Simulation summary

1. AlGa$_5$P$_5$As (Cm), -0.5% biaxial strain in the (001) plane: DFT (LDA) lattice constant a 12.88 Å, lattice constant b 3.812 Å, lattice constant c 10.94 Å, density 4.159 g/cm³, mean distance to the nearest neighbour 2.293 Å, shortest distance from Al to its first shell of neighbours 2.368 Å
2. Cd$_3$Cu$_2$P$_{10}$ (R3m), +0.5% uniaxial strain along [1-100]: DFT-PBEsol lattice constant a 7.410 Å, lattice constant c 17.95 Å, density 4.534 g/cm³, mean distance to the nearest neighbour 2.275 Å, shortest distance from P to its first shell of neighbours 2.184 Å, longest distance from P to its first shell of neighbours 2.306 Å
3. SiC3 (P-4m2), +4.5% biaxial strain in the (001) plane: DFT-PBEsol lattice constant a 2.908 Å, lattice constant c 4.017 Å, density 3.135 g/cm³, mean distance to the nearest neighbour 1.731 Å, shortest distance from C to its first shell of neighbours 1.692 Å, longest distance from C to its first shell of neighbours 1.850 Å
4. CoRu$_3$Mo$_2$ (Cm), +2.4% uniaxial strain along [010]: DFT-PBE lattice constant a 9.744 Å, lattice constant b 2.810 Å, lattice constant c 6.357 Å, density 10.91 g/cm³, mean distance to the nearest neighbour 2.627 Å, shortest distance from Co to its first shell of neighbours 2.614 Å
5. MoSiC$_2$ (P6$_3$mc), +1% biaxial strain in the (0001) plane: DFT-PBEsol lattice constant a 3.123 Å, lattice constant c 11.05 Å, density 5.267 g/cm³, mean distance to the nearest neighbour 1.935 Å, shortest distance from Si to its first shell of neighbours 1.889 Å, longest distance from Si to its first shell of neighbours 1.941 Å
6. CrInO$_3$ (Pna2$_1$), +2.4% biaxial strain in the (100) plane: DFT-PBE lattice constant a 5.316 Å, lattice constant b 5.414 Å, lattice constant c 7.802 Å, density 6.354 g/cm³, mean distance to the nearest neighbour 2.040 Å, shortest distance from In to its first shell of neighbours 2.159 Å
7. V$_2$ScYO$_6$ (P-3m1), spins alternating (0001) planes: DFT-PBE lattice constant a 3.364 Å, lattice constant c 12.24 Å, density 4.592 g/cm³, mean distance to the nearest neighbour 2.023 Å
8. chromium diselenide (CrSe$_2$) (P-3m1), +0.75% biaxial strain in the (0001) plane: rev-vdW-DF2 lattice constant a 3.514 Å, lattice constant c 5.595 Å, density 5.828 g/cm³, mean distance to the nearest neighbour 2.484 Å, shortest distance from Se to its first shell of neighbours 2.484 Å, longest distance from Se to its first shell of neighbours 2.484 Å; vs experiment: unstrained CrSe2 (octahedral coordination, P-3m1): a = 3.399, c = 5.915 Å
9. LiDyS2 (R-3m): DFT-PBE lattice constant a 3.911 Å, lattice constant c 18.51 Å, density 4.745 g/cm³, mean distance to the nearest neighbour 2.733 Å; vs experiment: a = 3.897, c = 18.47 Å
10. TaNbAsP (Imm2), +0.75% biaxial strain in the (001) plane: DFT-r2SCAN lattice constant a 3.402 Å, lattice constant b 3.428 Å, lattice constant c 11.53 Å, density 9.384 g/cm³, mean distance to the nearest neighbour 2.563 Å, shortest distance from Nb to its first shell of neighbours 2.578 Å
11. Ge9Si (R3m), -2% uniaxial strain along [11-20]: DFT (LDA) lattice constant a 3.953 Å, lattice constant c 48.54 Å, density 5.237 g/cm³, mean distance to the nearest neighbour 2.401 Å, shortest distance from Si to its first shell of neighbours 2.380 Å, longest distance from Si to its first shell of neighbours 2.407 Å
12. Ag$_2$FBr (Amm2): DFT-PBEsol (remark: doubtful: the cell's symmetry or starting geometry may have kept it from a lower structure) lattice constant a 3.737 Å, lattice constant b 3.515 Å, lattice constant c 11.50 Å, density 6.917 g/cm³, mean distance to the nearest neighbour 2.587 Å, shortest distance from F to its first shell of neighbours 2.563 Å
13. Mo$_6$Ti (Fmmm), -1.6% biaxial strain in the (010) plane: DFT-PBEsol lattice constant a 3.076 Å, lattice constant b 4.528 Å, lattice constant c 30.34 Å, density 9.803 g/cm³, mean distance to the nearest neighbour 2.652 Å, shortest distance from Mo to its first shell of neighbours 2.644 Å
14. InFe$_2$Sm$_2$ (P4/mbm): DFT-PBE lattice constant a 7.253 Å, lattice constant c 4.145 Å
15. FeCo (Imma), started as Imma: DFT-PBE lattice constant a 2.831 Å, lattice constant b 4.017 Å, lattice constant c 8.065 Å, density 8.313 g/cm³, mean distance to the nearest neighbour 2.451 Å, shortest distance from Co to another atom 2.451 Å; vs experiment: FeCo (wairauite, Pm-3m): density = 8.2 g/cm³
16. MnSbS$_3$ (R-3), -2.4% biaxial strain in the (0001) plane: rVV10 lattice constant a 6.285 Å, lattice constant c 18.05 Å, density 4.403 g/cm³, mean distance to the nearest neighbour 2.401 Å, shortest distance from S to its first shell of neighbours 2.341 Å, longest distance from S to its first shell of neighbours 2.960 Å
17. α-cristobalite-like carbon dioxide, -1.2% biaxial strain in the (001) plane: DFT-PBEsol lattice constant a 3.980 Å, lattice constant c 5.636 Å, density 3.274 g/cm³, mean distance to the nearest neighbour 1.376 Å, shortest distance from O to its first shell of neighbours 1.376 Å, longest distance from O to its first shell of neighbours 1.409 Å; vs experiment: unstrained CO2 (cubic, Pa-3): density = 1.56 g/cm³ (194 K)
18. SnSi$_3$C$_4$ (P-43m), +1% biaxial strain in the (111) plane: DFT-PBEsol lattice constant a 4.549 Å, density 4.429 g/cm³, mean distance to the nearest neighbour 1.942 Å, shortest distance from Si to its first shell of neighbours 1.916 Å, longest distance from Si to its first shell of neighbours 1.931 Å, strain normal to the (111) plane -0.300 %
19. Cd6S3Se2Te (Cm), +0.8% uniaxial strain along [010]: DFT-PBEsol lattice constant a 22.07 Å, lattice constant b 4.300 Å, lattice constant c 6.936 Å, density 5.330 g/cm³, mean distance to the nearest neighbour 2.577 Å, shortest distance from Te to its first shell of neighbours 2.757 Å
20. Al$_2$In$_2$P$_3$As (R3m), -1.2% biaxial strain in the (0001) plane: DFT-PBE lattice constant a 4.042 Å, lattice constant c 40.33 Å, density 3.940 g/cm³, mean distance to the nearest neighbour 2.430 Å, shortest distance from As to its first shell of neighbours 2.475 Å, longest distance from As to its first shell of neighbours 2.661 Å
21. AlCuAgPt (Pmmm), +1.6% uniaxial strain along [010]: DFT-r2SCAN lattice constant a 3.502 Å, lattice constant b 3.961 Å, lattice constant c 4.161 Å, density 11.32 g/cm³, mean distance to the nearest neighbour 2.643 Å, shortest distance from Pt to its first shell of neighbours 2.643 Å
22. Sb2AlGaO6 (R-3), at 15 GPa: DFT-PBE lattice constant a 5.393 Å, lattice constant c 12.71 Å, density 6.787 g/cm³, mean distance to the nearest neighbour 1.964 Å, mean distance from the Sb site to its 3 nearest neighbours 2.255 Å
23. NiCoRuSi$_6$ (P3m1): DFT-PBE lattice constant a 3.866 Å, lattice constant c 9.626 Å, density 5.160 g/cm³, mean distance to the nearest neighbour 2.343 Å, shortest distance from Si to its first shell of neighbours 2.287 Å, longest distance from Si to its first shell of neighbours 2.933 Å
24. Ag$_3$AsSe$_3$ (R3c), +1.5% biaxial strain in the (0001) plane: DFT-PBEsol lattice constant a 11.51 Å, lattice constant c 8.199 Å, density 6.734 g/cm³, mean distance to the nearest neighbour 2.505 Å, shortest distance from As to its first shell of neighbours 2.460 Å, longest distance from As to its first shell of neighbours 2.460 Å; vs experiment: unstrained Ag3AsSe3 (R3c): a = 11.299, c = 8.759 Å (diffraction)
25. Ti2MoAlC2 (P63mc), at 5 GPa: DFT-PBE lattice constant a 3.025 Å, lattice constant c 18.38 Å, density 5.532 g/cm³, mean distance to the nearest neighbour 2.206 Å, shortest distance from Al to its first shell of neighbours 2.777 Å, longest distance from Al to its first shell of neighbours 3.025 Å
26. zincblende gallium(III) nitride, +1% uniaxial strain along [111]: DFT-PBEsol lattice constant a 4.506 Å, density 6.078 g/cm³, mean distance to the nearest neighbour 1.949 Å, shortest distance from Ga to its first shell of neighbours 1.949 Å, longest distance from Ga to its first shell of neighbours 1.958 Å, mean transverse strain -0.171 %; vs experiment: unstrained GaN (zincblende, F-43m): a = 4.53 Å, density = 6.095 g/cm³
27. Al$_2$GaAsSb$_2$ (P3m1): DFT-PBE lattice constant a 4.288 Å, lattice constant c 10.49 Å, density 4.393 g/cm³, mean distance to the nearest neighbour 2.587 Å, shortest distance from As to its first shell of neighbours 2.494 Å, longest distance from As to its first shell of neighbours 2.581 Å
28. Pb2TiSnO6 (I4/m), +0.5% biaxial strain in the (110) plane: DFT (LDA) lattice constant a 5.572 Å, lattice constant c 8.053 Å, density 8.994 g/cm³, mean distance to the nearest neighbour 2.087 Å, shortest distance from O to its first shell of neighbours 1.936 Å, longest distance from O to its first shell of neighbours 2.064 Å
29. potassium triselenide (K$_2$Se$_3$) (Cmc2$_1$), -2% biaxial strain in the (010) plane: DFT (LDA) lattice constant a 7.228 Å, lattice constant b 10.39 Å, lattice constant c 7.126 Å, density 3.911 g/cm³, mean distance to the nearest neighbour 2.736 Å, shortest distance from K to its first shell of neighbours 3.188 Å; vs experiment: K2Se3 (Cmc21): a = 7.692, b = 10.408, c = 7.717 Å (diffraction, on the paper's own axes); unstrained K2Se3 (Cmc21): density = 3.31 g/cm³ (directly measured, not X-ray density)
30. Ti$_4$WC$_5$ (R-3m), -1.5% biaxial strain in the (0001) plane: DFT-PBEsol lattice constant a 2.993 Å, lattice constant c 37.74 Å, density 7.409 g/cm³, mean distance to the nearest neighbour 2.131 Å, shortest distance from W to its first shell of neighbours 2.147 Å, longest distance from W to its first shell of neighbours 2.147 Å
31. rocksalt germanium monoselenide (Fm-3m), at 1 GPa: DFT-PBEsol lattice constant a 5.527 Å, density 5.965 g/cm³, mean distance to the nearest neighbour 2.763 Å, shortest distance from Ge to its first shell of neighbours 2.763 Å, longest distance from Ge to its first shell of neighbours 2.763 Å, change in volume -1.425 %; vs experiment: GeSe (Pnma) at ambient pressure: density = 5.6 g/cm³; GeSe (high-temperature cubic B1, Fm-3m) at ambient pressure: a = 5.73 Å
32. Pd2AuIn (Fm-3m): DFT (LDA) lattice constant a 6.341 Å, density 13.67 g/cm³, mean distance to the nearest neighbour 2.746 Å, shortest distance from In to its first shell of neighbours 2.746 Å, longest distance from In to its first shell of neighbours 2.746 Å